With r²SCAN, we obtain for BaRh₄Ge₄ (barium rhodium germanide) (I422, #97) (no spin) an E_f of -0.53 eV/atom.
With r²SCAN, we obtain for silver chromium diselenide (P6₃mc, #186) (remark: the magnetic order is undecided) a magnetization M of 0.75 μ_B/atom. Experimentally, AgCrSe2 (hexagonal delafossite-type, polar R3m) has a saturation moment per atom of 0.7 μB (single crystal, in a saturating field, pulsed-field magnetization).
Calculations on KNa₃H₄ (potassium sodium hydride) (Pm3̄m, #221) with DD-RSH-CAM yield a computed energy gap of 5.68 eV.
With r²SCAN, we obtain for Hf2Ni2H (Amm2) a magnetization M of 0.00 μ_B/atom.
Calculations on Ho₃Cu₄Sn₄ intermetallic (C2/m, #12) with r²SCAN (remark: 4f levels left out) yield a computed energy gap of 0.00 eV.
Calculations on (H₃O)Mg(SO₃F)₃ (R3, #146) with r2SCAN+rVV10 yield an E_f of -1.69 eV/atom.
With r²SCAN, we obtain for Hf3Mo3Ir2 (R32) a magnetization M of 0.00 μ_B/atom.
Calculations on ZnFe₂CrO₆ (zinc iron chromium oxide) (R3, #146) with r2SCAN+U yield a largest atom-resolved magnetic moment of 3.91 Bohr magnetons, a saturation magnetization of 0.23 T and an energy of the lowest non-ferromagnetic order relative to the ferromagnetic state of -157 meV per magnetic atom.
With HSE06, we obtain for AgBiOSe (P4/nmm, #129) a computed energy gap of 1.14 eV. In experiments on it, the band gap is 0.96 eV (powder, optical characterization).
Calculations on TaNbMoB6 (P-6m2) with r²SCAN yield a largest atom-resolved magnetic moment of 0.32 Bohr magnetons, a saturation magnetization of 0.00 T, a magnitude of the spin polarization at the Fermi level of 0.0 % and an energy of the lowest non-ferromagnetic order relative to the ferromagnetic state of -3.4 meV per magnetic atom.
With r²SCAN, we obtain for CmVO₄ (I4₁/amd, #141) a mass per unit volume of 7.03 g/cc, a decomposition energy (negative if stable) of -224 meV atom⁻¹ and an atomisation energy per atom of 6.47 eV/atom.
Calculations on Na₂FeGaO₄ (sodium iron gallium oxide) (R3̄m, #166) with r2SCAN with spin-orbit coupling in second variation yield a K (r2SCAN) of -0.49 MJ/m³, an E_MCA per magnetic atom from r2SCAN of -0.255 meV and a r2SCAN m_orb at the site with the largest local moment of 0.012 Bohr magnetons.
With r2SCAN+U+rVV10, we obtain for Ba₃Sr₄V₂O₁₁ (barium strontium vanadium oxide) (I4/mmm, #139) a mass per unit volume of 5.54 g/cc.
With HSE06, we obtain for Ca₂RhH₅ (calcium rhodium hydride) (P4/nmm, #129) a computed smallest valence-to-conduction band separation at the same k-point of 1.40 eV.
With r²SCAN, we obtain for ZrPtAl intermetallic (Pnma, #62) a magnetization M of 0.00 μ_B/atom.
With r²SCAN, we obtain for BaMn2Cu2Sb3 (P4mm) a largest atom-resolved magnetic moment of 4.11 Bohr magnetons, a saturation magnetization of 0.00 T, a magnitude of the spin polarization at the Fermi level of 0.0 % and an energy of the lowest non-ferromagnetic order relative to the ferromagnetic state of -166 meV per magnetic atom.
With r²SCAN, we obtain for LiSbSiO5 (C2/c) an E_f of -2.29 eV/atom.
Calculations on Eu3PbN (Pm-3m) with r2SCAN+rVV10 yield a mass per unit volume of 8.91 g/cc, a decomposition energy (negative if stable) of -117 meV atom⁻¹, an atomisation energy per atom of 4.05 eV/atom and a density of states at the Fermi level of 1.88 per eV per atom.
Calculations on Eu(OH)Cl·2H₂O (P2₁, #4) with r2SCAN+rVV10 yield a mass per unit volume of 3.47 g/cc, a decomposition energy (negative if stable) of 53 meV atom⁻¹ and an atomisation energy per atom of 3.92 eV/atom.
With HSE06, we obtain for Hg3ZnSe4 (I-42m) a computed smallest valence-to-conduction band separation at the same k-point of 0.39 eV.
Calculations on MgMn₃Sn₂ intermetallic (P4mm, #99) with r²SCAN yield an atomic volume of 20.2 Å^3/atom.
Calculations on RhCu₃Al₄ intermetallic (Im3̄m, #229) with r²SCAN yield an atomic volume of 13.0 Å^3/atom.
With derived from G0W0 from HSE06, we obtain for CoAlH₆ (cobalt aluminum hydride) (R3̄, #148) (start: HSE06) a lowering of the HSE06 energy gap Eg by one-shot GW of -0.44 eV.
Calculations on CsRbSe (cesium rubidium selenide) (P4/nmm, #129) with r2SCAN+rVV10 yield a mass per unit volume of 3.63 g/cc, a decomposition energy (negative if stable) of 34 meV atom⁻¹ and an atomisation energy per atom of 2.72 eV/atom.